{"compound": "trigonal NbWS3Se", "space_group": "P3m1, #156", "system": "-1.2% biaxial strain in the (0001) plane", "method": "PBE+D3(BJ)", "lattice constant a [Å]": 3.218, "lattice constant c [Å]": 12.15, "density [g/cm³]": 6.888, "mean distance to the nearest neighbour [Å]": 2.448, "shortest distance from Se to its first shell of neighbours [Å]": 2.532, "longest distance from Se to its first shell of neighbours [Å]": 2.532}
{"compound": "monoclinic Ga6P3As2Sb", "space_group": "Cm, #8", "method": "GFN1-xTB (tight binding)", "remark": "without LO-TO splitting", "highest zone-center phonon [cm-1]": 318}
{"compound": "rhombohedral ordered GaTe0.5Se0.5", "space_group": "R3m, #160", "method": "r2SCAN+D3(BJ)", "theoretical band gap [eV]": 0.66, "expt.": "GaTe0.5Se0.5 (alloy, monoclinic, C2/m): band gap = 1.8 eV (nanostructure, photoluminescence)"}
{"compound": "CLYC (CLYC)", "method": "PBEsol", "lattice constant a [Å]": 10.35, "density [g/cm³]": 3.439, "mean distance to the nearest neighbour [Å]": 2.790, "expt.": "a = 10.486 Å (diffraction), density = 3.31 g/cm³"}
{"compound": "trigonal ScYAl2O6", "space_group": "P-3m1, #164", "system": "-3% biaxial strain in the (0001) plane", "method": "PBE", "theoretical band gap [eV]": 4.02}
{"compound": "ordered WS1.5Se0.5", "system": "nanosheet", "method": "PBE0@PBE", "remark": "doubtful", "electron affinity [eV]": 3.41}
{"compound": "rhombohedral Cs4CdAsP", "space_group": "R3m, #160", "method": "PBEsol", "hole mass (harmonic mean over directions) [m_e]": 1.132, "shear modulus (Hill average) [GPa]": 5.85, "Young's modulus (Hill average) [GPa]": 15.30, "elastic constant C11 [GPa]": 22.51, "elastic constant C12 [GPa]": 9.29}
{"compound": "aluminum antimonide", "system": "-1% uniaxial strain along [111]", "method": "PBE+D3(BJ)", "hole mass (harmonic mean over directions) [m_e]": 0.183, "expt.": "unstrained AlSb (F-43m): hole mass = 0.4 m_e"}
{"compound": "AgLi2N", "space_group": "P4/mmm", "method": "revPBE", "theoretical band gap [eV]": 0.26}
{"compound": "hexagonal YRu3Si2", "space_group": "P6/mmm, #191", "method": "PBEsol", "volume [Å³/atom]": 15.8}
{"compound": "ε-iron monosilicide", "method": "PBEsol", "remark": "doubtful: the gap is so narrow that the bands may be crossed or inverted", "theoretical smallest direct gap [eV]": 0.156, "expt.": "smallest direct gap = 0.07 eV (cubic FeSi (B20), single crystal, 7 K, spectroscopic ellipsometry)"}
{"compound": "tetragonal HgZn2Sn3P6", "space_group": "P-4m2, #115", "system": "-1.5% biaxial strain in the (001) plane", "method": "PBEsol+D3", "remark": "doubtful: the gap is so narrow that the bands may be crossed or inverted", "theoretical band gap [eV]": 0.06}
{"compound": "rhombohedral ordered In0.4Al0.6As", "space_group": "R3m, #160", "system": "-1.5% biaxial strain in the (0001) plane", "method": "PBEsol", "lattice constant a [Å]": 4.069, "lattice constant c [Å]": 51.08, "density [g/cm³]": 4.662, "mean distance to the nearest neighbour [Å]": 2.479, "shortest distance from As to its first shell of neighbours [Å]": 2.443, "longest distance from As to its first shell of neighbours [Å]": 2.628}
{"compound": "ZrHfO4", "space_group": "I-4m2", "method": "LDA", "electron effective mass [m_e]": 0.60}
{"compound": "cubic Li2AgAl", "space_group": "F-43m, #216", "system": "on the lattice of Li2AgSn", "method": "PET-OMat-S (machine-learned potential)", "remark": "without LO-TO splitting", "highest zone-center phonon [cm-1]": 323}
{"compound": "rhombohedral ordered Ga0.6Al0.4As", "space_group": "R3m, #160", "method": "HSE06", "theoretical smallest direct gap [eV]": 1.762, "expt.": "Ga0.6Al0.4As (alloy, F-43m): band gap = 1.92 eV (film, 296 K, band-edge photoluminescence peak energy, composition by AES)"}
{"compound": "orthorhombic Ti3Nb2WN6", "space_group": "Cmmm, #65", "method": "r²SCAN", "density of states within about 0.4 eV of the Fermi level [states/eV per atom]": 0.476}
{"compound": "cubic CaTiO3", "space_group": "Pm-3m", "method": "revTPSS", "volume [Å³/atom]": 11.7, "expt.": "CaTiO3 (Pnma): volume = 11.18 Å³/atom (diffraction)"}
{"compound": "triclinic Sn2Ge5Si5", "space_group": "P1, #1", "system": "+2.25% shear strain between [010] and [001]", "method": "r²SCAN", "energy relative to the unstrained cell [meV/atom]": 1.548, "shear stress [GPa]": 0.916}
{"compound": "monoclinic Nb2TiVS8", "space_group": "Cm, #8", "system": "+1% biaxial strain in the (001) plane", "method": "HSE06", "largest spin moment on one atom [μB]": 1.563}
{"compound": "hexagonal V2MnGeP", "space_group": "P63/mmc, #194", "method": "PBE", "lattice constant a [Å]": 3.845, "lattice constant c [Å]": 10.64}
{"compound": "monoclinic Cu2NiSn", "space_group": "Pm, #6", "method": "LDA", "formation energy [eV/atom]": -0.09, "expt.": "Cu2NiSn (alloy, Fm-3m): formation enthalpy = -56.39 kJ/mol (298 K, tin solution drop calorimetry)"}
{"compound": "orthorhombic AsGaS2Te", "space_group": "Imm2, #44", "system": "on the lattice of SbGaS2Te", "method": "r²SCAN", "remark": "doubtful: the gap is so narrow that the bands may be crossed or inverted", "theoretical band gap [eV]": 0.10}
{"compound": "NaCu7O4", "space_group": "C2/m", "method": "PBE", "electron effective mass [m_e]": 1.47}
{"compound": "orthorhombic ordered Ta0.5Nb0.5P", "space_group": "Imm2, #44", "system": "+1% biaxial strain in the (001) plane", "method": "PET-MAD-S 1.6 (machine-learned potential)", "volume [Å³/atom]": 16.0}
{"compound": "rutile tin dioxide", "space_group": "P42/mnm, #136", "method": "PBE", "remark": "doubtful", "mean electronic relative permittivity": 4.863, "expt.": "electronic permittivity = 4.05 (average over crystal directions)"}
{"compound": "hexagonal manganese telluride", "space_group": "P63/mmc, #194", "system": "+4.5% shear strain between [11-20] and [0001]", "method": "PBE", "theoretical band gap [eV]": 0.00, "expt.": "unstrained MnTe (NiAs type, P63/mmc): band gap = 1.3 eV (bulk crystal)"}
{"compound": "CdI2-type platinum diselenide", "system": "-1.5% biaxial strain in the (0001) plane", "method": "PBE+D3(BJ)", "remark": "without LO-TO splitting", "highest zone-center phonon [cm-1]": 220}
{"compound": "tetragonal Li2CdSiS4", "space_group": "I-4, #82", "system": "-3% uniaxial strain along [001]", "method": "PBE", "lattice constant a [Å]": 5.722, "lattice constant c [Å]": 10.34, "density [g/cm³]": 2.774, "mean distance to the nearest neighbour [Å]": 2.279, "shortest distance from S to its first shell of neighbours [Å]": 2.147, "longest distance from S to its first shell of neighbours [Å]": 2.545, "expt.": "unstrained Li2CdSiS4 (orthorhombic, Pmn21): density = 2.88 g/cm³ (X-ray density)"}
{"compound": "rock-salt YS", "space_group": "Fm-3m", "system": "on the lattice of ErS", "method": "PBE", "mean distance to the nearest neighbour [Å]": 2.785, "mean distance from the Y site to its 6 nearest neighbours [Å]": 2.785}
{"compound": "trigonal Mg4SSe2Te", "space_group": "P3m1, #156", "method": "PET-OMAD-S (machine-learned potential)", "elastic constant C44 [GPa]": 8.61, "Poisson's ratio (Hill average)": 0.383, "longitudinal speed of sound in a polycrystal [km/s]": 4.323, "transverse speed of sound in a polycrystal [km/s]": 1.880, "elastic Debye temperature [K]": 211.2}
{"compound": "Pt3Cd3In2", "space_group": "Pmm2", "system": "-1.5% uniaxial strain along [010]", "method": "PBE", "volume [Å³/atom]": 18.9}